First-principles data

MnCoGe (space group Pnma, #62), single arsenic impurity atom
functional: r²SCAN
remark: it replaces Ge
solution energy at the solubility limit: 0.37 eV
solute misfit volume: 1.5 Å³ per solute atom

AgBiF4 (space group P4/mmm, #123), fluorine vacancy, in the growth environment that most promotes this defect
functional: r2SCAN with HSE06 band edges
charge-state +1 formation energy (E_F at the VB maximum): -0.62 eV
charge-state 0 formation energy (E_F at the VB maximum): 2.71 eV
charge-state -1 formation energy (E_F at the VB maximum): 5.29 eV

HfSnSi2O7 (space group C2, #5), hafnium-on-tin antisite
functional: HSE
remark: further charges may be stable
(2+/+) defect level above the top of the valence band: 3.07 eV
(2+/+) defect level below the bottom of the conduction band: 1.09 eV
(+/0) defect level above the top of the valence band: 3.10 eV
(+/0) defect level below the bottom of the conduction band: 1.06 eV

HgTe (space group P3221), interstitial Te, in the growth that favours it most
functional: r2SCAN+rVV10 with HSE06 band edges
ΔH_f (E_F = E_VBM + E_g/2): 1.52 eV

Ca2Al2O5 (space group Fmmm, #69), aluminum vacancy, Wyckoff site 8g, x = 0.32, y = 0, z = 0
functional: r2SCAN with HSE06 band edges
ZPL energy for electron capture by the -2 charge state: 3.14 eV
Franck–Condon shift for electron capture at charge -2: 1.41 eV
⟨ħω⟩ (e⁻ capture, initial q = -2): 59 meV
lower limit on the Huang–Rhys factor for electron capture by a center of charge -2: 24.1
classical energy barrier to non-radiative electron capture by the defect in charge state -2: 0.52 eV
emission maximum assuming radiative electron capture by a center of charge -2: 1.72 eV

ScVO4 (space group Cmcm, #63), vanadium vacancy
functional: r2SCAN with HSE06 band edges
remark: further charges may be stable
(0/−) defect level above the top of the valence band: 2.56 eV
(0/−) defect level below the bottom of the conduction band: 2.06 eV
(−/2−) defect level above the top of the valence band: 2.81 eV
(−/2−) defect level below the bottom of the conduction band: 1.82 eV
(2−/3−) defect level above the top of the valence band: 3.89 eV
(2−/3−) defect level below the bottom of the conduction band: 0.74 eV

Ca6In2O (space group Fm-3m, #225), (111) slab, Ca3In-terminated, with O beneath
functional: r²SCAN
work function φ: 3.5 eV

BaAl(BO3)F2 (space group P-62c, #190), substitutional potassium impurity at the barium site
functional: r2SCAN with HSE06 band edges
remark: further charges may be stable
ZPL energy for electron capture by the 0 charge state: 6.58 eV
Franck–Condon shift for electron capture at charge 0: 1.62 eV
⟨ħω⟩ (e⁻ capture, initial q = 0): 90 meV
lower limit on the Huang–Rhys factor for electron capture by a center of charge 0: 18.0
classical energy barrier to non-radiative electron capture by the defect in charge state 0: 3.79 eV
emission maximum assuming radiative electron capture by a center of charge 0: 4.96 eV

KBOF2 (space group P2_1/c, #14), substitutional praseodymium impurity at the potassium site, Wyck. 4e, frac. coords [0.35, 0.72, 0.85]
functional: DD-RSH-CAM
remark: further charges may be stable; 4f levels left out
(2+/+) defect level above the top of the valence band: 7.71 eV
(2+/+) defect level below the bottom of the conduction band: 4.33 eV
(+/0) defect level above the top of the valence band: 9.64 eV
(+/0) defect level below the bottom of the conduction band: 2.41 eV

ZnAs (space group Pbca, #61), arsenic vacancy, in the growth environment that most promotes this defect
functional: r2SCAN with HSE06 band edges
charge-state +1 formation energy (E_F at the VB maximum): 1.67 eV
charge-state -1 formation energy (E_F at the VB maximum): 2.24 eV
charge-state -2 formation energy (E_F at the VB maximum): 2.62 eV
charge-state -3 formation energy (E_F at the VB maximum): 3.07 eV

BiTaO4 (space group Pnna), O vacancy, site 8e at 0.14 0.7 0.01
functional: DD-RSH-CAM
remark: further charges may be stable
(2+/2−) defect level above the top of the valence band: 4.04 eV
(2+/2−) defect level below the bottom of the conduction band: 1.18 eV

Ni3Pb2S2 (space group R-3m), (0001) surface, ending in Pb over S
functional: r²SCAN
work function φ: 3.8 eV

Ca4Nb2O9 (space group P2_1/c, #14), substitutional samarium impurity at the calcium site, lattice site 4e (0.29, 0.5, 0.77), growth environment where the defect forms most readily
functional: r2SCAN with HSE06 band edges
remark: further charges may be stable
ΔH_f (E_F = E_VBM + E_g/2): -1.61 eV

Ca4Bi1.467P0.533O (space group I4/mmm, #139), random solid solution
functional: HSE
calculated energy gap including spin-orbit interaction: 1.14 eV
calculated direct band gap: 1.82 eV
calculated E_g bowing factor: 0.11 eV
optical bowing coefficient including spin–orbit interaction: 0.38 eV

body-centered cubic Na, (211) slab, Na-terminated, with Na beneath
functional: r²SCAN
work function φ: 2.7 eV
experiment: Na (Im-3m): work function = 2.75 eV

MgVO3 (space group Cmcm, #63), neutral magnesium vacancy, under magnesium-rich conditions
functional: r2SCAN+U
formation energy E_f: 5.5 eV

Mg3V2Al18 (space group Fd-3m, #227), (100) slab, terminated by 4 Al, with Al beneath
functional: r²SCAN
work function φ: 4.2 eV

Cu2InGaTe2Se2 (space group C2), Mg on Ga's site
functional: r2SCAN+rVV10 with HSE06 band edges
(0/−) defect level above the top of the valence band: 0.03 eV
(0/−) defect level below the bottom of the conduction band: 0.94 eV

ordered Mg0.5Zn0.5Se0.5S0.5 (space group R3m, #160), substitutional nitrogen impurity at the sulfur site, in the growth environment that most promotes this defect
functional: r2SCAN with HSE06 band edges
remark: further charges may be stable
ΔH_f (E_F = E_VBM + E_g/2): 1.34 eV

wurtzite AlN, gold interstitial migration, +1 charge state
functional: RPA+ on r2SCAN's orbitals
remark: this method missed its lab check
barrier height for (0 0 1) in-plane migration: 1.23 eV

Mg2In2S5 (space group P-3m1)
functional: r2SCAN+rVV10
single-layer strain on separation from the parent crystal: 0.0 %
interlayer distance in the bulk crystal: 15.65 angstrom
minimum interatomic separation between neighbouring layers: 3.77 angstrom

PtSnTe4 (space group P2/m, #10)
functional: r2SCAN+rVV10
area-normalized exfoliation energy: 23.9 meV Å⁻²
layer exfoliation energy (ΔE_exf): 116 meV per atom
exfoliation energy E_exf referenced to a more stable stacking sequence: 24.6 meV Å⁻²

Ag2CdGeTe3Se (space group Cm, #8), silver vacancy
functional: r2SCAN+rVV10 with HSE06 band edges
(0/−) defect level above the top of the valence band: 0.04 eV
(0/−) defect level below the bottom of the conduction band: 0.60 eV

YBCO (Ba2YCu3O7), (010) surface, ending in Cu3O4 over Ba2YO3
functional: r²SCAN
work function φ: 6.2 eV
experiment: Ba2YCu3O7 (Pmmm): work function = 6.1 eV (approximate)